Simulation summary

r²SCAN predicts that GaAlBP3 (space group P3m1, trigonal) has a lattice parameter a of 3.646 angstrom, a lattice parameter c of 9.096 angstrom, a density of 3.178 g/cm³, a mean distance to the closest neighbouring atom of 2.170 angstrom, a minimum distance from P to its nearest neighbors of 1.974 angstrom and a longest center-to-vertex distance in the P coordination polyhedron of 2.345 angstrom. r²SCAN gives hexagonal zirconium monoxide (uniaxially strained by -0.8% along [1-100]) a lattice parameter a of 5.255 angstrom, a lattice parameter c of 3.201 angstrom, a density of 6.946 g/cm³, a mean distance to the closest neighbouring atom of 2.179 angstrom, a minimum distance from O to its nearest neighbors of 2.138 angstrom and a longest center-to-vertex distance in the O coordination polyhedron of 2.265 angstrom. r²SCAN predicts that YScIn2N4 (yttrium scandium indium nitride) (space group C2/m, monoclinic) (biaxial ε∥ = -2.4%, (001) plane) has a lattice parameter a of 10.51 angstrom, a lattice constant b of 3.256 angstrom, a lattice parameter c of 5.896 angstrom, a density of 6.993 g/cm³, a mean distance to the closest neighbouring atom of 2.259 angstrom and a minimum distance from In to its nearest neighbors of 2.252 angstrom. HSE06 gives LiZnInSe3 (space group P1) a lattice parameter a of 13.76 angstrom, a lattice constant b of 4.126 angstrom, a lattice parameter c of 5.885 angstrom, a density of 4.661 g/cm³, a mean distance to the closest neighbouring atom of 2.485 angstrom and a mean nearest-neighbour (NN) distance of zinc for a coordination number of 4 of 2.482 angstrom. r²SCAN gives intermetallic La2InGa3Al4 (space group Amm2, orthorhombic) (uniaxially strained by +0.8% along [001]) a lattice parameter a of 6.165 angstrom, a lattice constant b of 6.146 angstrom, a lattice parameter c of 11.27 angstrom, a density of 5.522 g/cm³, a mean distance to the closest neighbouring atom of 2.745 angstrom and a minimum distance from In to its nearest neighbors of 2.687 angstrom. HSE06 predicts that Al3NP2 (space group P3m1) (-3% biaxial strain in the (0001) plane) has a lattice parameter a of 3.497 angstrom, a lattice parameter c of 9.088 angstrom, a density of 2.707 g/cm³, a mean distance to the closest neighbouring atom of 2.104 angstrom, a minimum distance from Al to its nearest neighbors of 1.890 angstrom and a longest center-to-vertex distance in the Al coordination polyhedron of 2.338 angstrom. rVV10 gives PN2F5 (space group P1, triclinic) (remark: doubtful) a lattice parameter a of 4.702 angstrom, a lattice constant b of 4.971 angstrom and a lattice parameter c of 5.568 angstrom. r²SCAN+rVV10 gives SnGe3O6 (space group R3) (at 1 GPa) a lattice parameter a of 5.023 angstrom, a lattice parameter c of 18.94 angstrom, a density of 5.209 g/cm³, a mean distance to the closest neighbouring atom of 1.929 angstrom, a minimum distance from Ge to its nearest neighbors of 1.900 angstrom and a longest center-to-vertex distance in the Ge coordination polyhedron of 1.974 angstrom. GGA-PBEsol gives CsSnF2Br (space group Cm) (-0.75% uniaxial strain along [010]) a lattice parameter a of 7.029 angstrom, a lattice constant b of 7.079 angstrom, a lattice parameter c of 6.034 angstrom, a density of 4.150 g/cm³, a mean distance to the closest neighbouring atom of 2.410 angstrom and a minimum distance from Sn to its nearest neighbors of 2.062 angstrom. r²SCAN gives Th2N2Se (space group P-3m1) (-2% uniaxial strain along [1-100]) a lattice parameter a of 3.989 angstrom, a lattice parameter c of 7.226 angstrom, a density of 9.391 g/cm³, a mean distance to the closest neighbouring atom of 2.526 angstrom, a minimum distance from Th to its nearest neighbors of 2.373 angstrom and a longest center-to-vertex distance in the Th coordination polyhedron of 2.394 angstrom. Experimentally, unstrained Th2N2Se (Ce2O2S type, P-3m1) has a = 4.029, c = 7.156 Å (X-ray diffraction) and a density of 9.43 g/cm³ (X-ray density, X-ray diffraction). r²SCAN gives ScAgSeTe (space group R-3m, rhombohedral) a lattice parameter a of 4.432 angstrom, a lattice parameter c of 35.05 angstrom, a density of 6.003 g/cm³, a mean distance to the closest neighbouring atom of 2.763 angstrom, a minimum distance from Se to its nearest neighbors of 2.676 angstrom and a longest center-to-vertex distance in the Se coordination polyhedron of 2.840 angstrom. r²SCAN+D3(BJ) predicts that AsNS2F6 (space group C2/m, monoclinic) (under an applied pressure of 1.5 GPa) has a lattice parameter a of 9.235 angstrom, a lattice constant b of 6.093 angstrom, a density of 3.078 g/cm³, a mean distance to the closest neighbouring atom of 1.663 angstrom, a minimum distance from As to its nearest neighbors of 1.735 angstrom and a longest center-to-vertex distance in the As coordination polyhedron of 1.740 angstrom. In the lab, AsNS2F6 (C2/m) shows a = 9.554, b = 6.597, c = 5.302 Å (single crystal, 293 K, single-crystal X-ray diffraction, on the paper's own axes). In the lab, AsNS2F6 (monoclinic, C2/m) at ambient pressure shows a density of 2.66 g/cm³ (single crystal, 293 K, X-ray density, X-ray diffraction). r²SCAN predicts that Rb2TeS2 (space group Cmc21) has a lattice parameter a of 7.719 angstrom, a lattice constant b of 10.80 angstrom, a lattice parameter c of 7.906 angstrom, a density of 3.655 g/cm³, a mean distance to the closest neighbouring atom of 2.820 angstrom and a minimum distance from Rb to its nearest neighbors of 3.403 angstrom. r²SCAN gives SrCaPb2O6 (space group Pmc21) a lattice parameter a of 8.271 angstrom, a lattice constant b of 5.763 angstrom, a lattice parameter c of 5.969 angstrom, a density of 7.448 g/cm³ and a mean distance to the closest neighbouring atom of 2.221 angstrom. r²SCAN gives HfCuSi2 (space group P4/nmm) a lattice parameter a of 3.663 angstrom, a lattice parameter c of 8.976 angstrom, a density of 8.224 g/cm³, a mean distance to the closest neighbouring atom of 2.523 angstrom, a minimum distance from Hf to its nearest neighbors of 2.727 angstrom and a longest center-to-vertex distance in the Hf coordination polyhedron of 3.008 angstrom. Experiment gives HfCuSi2 (P4/nmm) a = 3.732, c = 8.99 Å (AsCuSiZr type, X-ray diffraction). r²SCAN gives Mg3TaN3 (magnesium tantalum nitride) (space group Cmcm, orthorhombic) a lattice parameter a of 7.817 angstrom, a lattice constant b of 10.60 angstrom, a lattice parameter c of 4.426 angstrom, a density of 5.361 g/cm³, a mean distance to the closest neighbouring atom of 2.024 angstrom and a minimum distance from N to its nearest neighbors of 1.916 angstrom. r²SCAN gives InGa2N3 (indium gallium nitride) (space group P3m1, trigonal) (biaxial ε∥ = +2.4%, (0001) plane) a lattice parameter a of 3.378 angstrom, a lattice parameter c of 8.053 angstrom, a density of 6.183 g/cm³, a mean distance to the closest neighbouring atom of 1.984 angstrom, a minimum distance from Ga to its nearest neighbors of 1.927 angstrom and a longest center-to-vertex distance in the Ga coordination polyhedron of 2.038 angstrom. r²SCAN gives TaNbW2C2 (space group Pm) a lattice parameter a of 4.774 angstrom, a lattice constant b of 3.089 angstrom, a lattice parameter c of 5.346 angstrom, a density of 14.02 g/cm³, a mean distance to the closest neighbouring atom of 2.138 angstrom and an angle β between the conventional lattice vectors a and c of 90.12 deg. r²SCAN predicts that Co2HfSi2 (space group I4/mmm) (+1% biaxial strain in the (110) plane) has a lattice parameter a of 3.707 angstrom, a lattice parameter c of 9.650 angstrom, a density of 8.831 g/cm³, a mean distance to the closest neighbouring atom of 2.354 angstrom, a minimum distance from Hf to its nearest neighbors of 2.854 angstrom and a longest center-to-vertex distance in the Hf coordination polyhedron of 3.042 angstrom. r²SCAN+rVV10 gives SnCdSeTe (space group P63mc, hexagonal) a lattice parameter a of 4.250 angstrom, a lattice parameter c of 16.87 angstrom, a density of 5.508 g/cm³ and a mean distance to the closest neighbouring atom of 2.750 angstrom. r²SCAN gives KNaLi2S2 (potassium sodium lithium sulfide) (space group P4mm, tetragonal) a lattice parameter a of 4.159 angstrom, a lattice parameter c of 6.860 angstrom, a density of 1.961 g/cm³ and a mean distance to the closest neighbouring atom of 2.663 angstrom. GGA-PBEsol predicts that Mn2InB2 (manganese indium boride) (space group Cmmm, orthorhombic) has a lattice parameter a of 2.861 angstrom, a lattice constant b of 12.42 angstrom, a lattice parameter c of 2.865 angstrom, a density of 8.037 g/cm³ and a mean distance to the closest neighbouring atom of 2.061 angstrom. r²SCAN gives TaWMoP3 (tantalum tungsten molybdenum phosphide) (space group Cm, monoclinic) a lattice parameter a of 8.585 angstrom, a lattice constant b of 3.259 angstrom, a lattice parameter c of 6.514 angstrom, a density of 10.30 g/cm³, a mean distance to the closest neighbouring atom of 2.460 angstrom and an angle β between the conventional lattice vectors a and c of 101.6 deg. r²SCAN gives CoNi2 (space group I4/mmm) (-1% biaxial strain in the (001) plane) a lattice parameter a of 2.422 angstrom, a lattice parameter c of 10.69 angstrom, a density of 9.339 g/cm³, a mean distance to the closest neighbouring atom of 2.422 angstrom, a minimum distance from Ni to its nearest neighbors of 2.422 angstrom and a longest center-to-vertex distance in the Ni coordination polyhedron of 2.479 angstrom.